Computed values

SevenNet-l3i5 (machine-learned potential) predicts that hafnium monosilicide in P6_3/mmc has a volume of 24 Å^3/atom. When HfSi (Pnma) is measured, the volume is 16.97 Å³/atom (diffraction). optB88-vdW gives ZrHfMo in I4mm (on the lattice of ZrNbMo) a mean density of states in a window of roughly ±0.2 eV centred on E_F of 1.463 states/eV per atom and an average Fermi velocity of 3.144 10⁵ m/s. HSE12s gives RhAl2 in Cmcm a volume of 14 Å^3/atom. DFT-r2SCAN gives lanthanum zirconate in C2/m a mean electronic dielectric constant ε_∞ of 3.599 and a zero-frequency electronic refractive index (directional average) of 1.897. BLYP gives AgIn3Sb2Te2 in P-4m2 (biaxially strained by +1% in the (001) plane) a volume of 39 Å^3/atom. DFT-HSE06 predicts that Mg2Cd3STe4 in R3m has a calculated band-gap energy of 1.8 eV. DFT-HSE06 predicts that Mg2Si in Fm-3m has a calculated E_g^dir of 2.531 eV. Measurements on it find a smallest direct gap of 2.27 eV (antifluorite, E0 transition at k = 0, tentative assignment, electroreflectance). DFT-PBEsol gives Ba4SrAu2S7O in Cm (biaxially strained by +1.5% in the (100) plane) a volume of 26 Å^3/atom. r2SCAN+D4 gives CaBi2O4 in C2/m a mean electronic dielectric constant ε_∞ of 4.580 and a zero-frequency electronic refractive index (directional average) of 2.140. DFT (LDA) predicts that RhPtNiAl3 in P4mm has an E_form of -0.9 eV per atom. r2SCAN+D3(BJ)-ATM predicts that cadmium oxide in P3m1 has a volume of 16 Å^3/atom. As measured, CdO (Fm-3m) has a volume of 12.95 Å³/atom (diffraction). DFT (LDA) predicts that Ba2PtZnN in P4/mmm has a mean density of states in a window of roughly ±0.2 eV centred on E_F of 0.697 states/eV per atom. DFT-PBEsol predicts that MgSrRh4 in F-43m has a volume of 17 Å^3/atom. DFT-r2SCAN gives LaIrPt in P-6m2 (remark: doubtful) a phonon resistivity ρ_ph perpendicular to c at room temperature of 43.48 μΩ-cm, a phonon resistivity ρ_ph parallel to c at room temperature of 26.02 μΩ-cm, an electron-phonon coupling constant λ of 0.110 and a mean free path l_e of conduction electrons at room temperature of 46.61 nm. HISS predicts that Ge5S4Te in I-4m2 (remark: doubtful: it relaxed to a cell whose proportions differ from the given one's by over 8%) has a calculated band-gap energy of 0.0 eV. DFT-PBEsol gives B2NP in Pmn2_1 a lowest ω_opt(Γ) (< 0 if imaginary) of 208.0 1/cm, a mean κ_lat (T = 300 K) of 79.45 W m-1 K-1 and a mean phonon thermal conductivity κ_ph at room temperature, excluding phonon-isotope scattering of 84.42 W m-1 K-1. PET-OMat-S (machine-learned potential) predicts that SrLi2SiTe4 in I222 has a B_0 of 27 GPa. DFT-HSE06 gives Sr5Se4Te in Immm (on the lattice of Ba5Se4Te) a calculated band-gap energy of 2.9 eV. DFT-r2SCAN predicts that GaAlBAs3 in P3m1 has a hole effective mass (harmonic mean over directions) of 0.172 mₑ. DFT-PBEsol predicts that antiperovskite Ca3SnO in Pm-3m has a lowest ω_opt(Γ) (< 0 if imaginary) of 115.2 1/cm. DFT-r2SCAN predicts that Na3Li3TePo2 in Imm2 (+2.25% uniaxial strain along [001]) has a static dielectric constant ε_0 of 9. r2SCAN+D3(BJ) gives strontium orthogermanate in P2_1/m a mean electronic dielectric constant ε_∞ of 3.076 and a zero-frequency electronic refractive index (directional average) of 1.754. DFT-PBEsol gives Mg4Ga2AsPN8 in Pm a B_0 of 156 GPa. DFT-PBEsol gives BaMg2P2 in I4/mmm (remark: without LO-TO splitting) a highest optical phonon frequency at Γ of 345 1/cm.